DFT results

Task: estimate the PBE+D3(BJ) result for hawleyite (cadmium(II) sulfide).
Answer: volume per atom 24.9 Å³/atom
In the lab, CdS (F-43m) shows a volume of 24.81 Å³/atom (diffraction).